ScBi2FeO6 in R3, no. 146; PBE0; theoretical band gap 4.11 eV
SiO2 in P6222, no. 180; LDA; cell volume per atom 13.5 A^3/atom; vs measured: volume = 13.23 Å³/atom (diffraction)
MgSiN2 in R-3m, no. 166; GGA-PBEsol; cell volume per atom 8.4 A^3/atom
NaLiNb2O6 in R3, no. 146, uniaxial [0001] strain of +2%, laterally clamped; GGA-PBEsol; theoretical direct gap E_g,dir 3.166 eV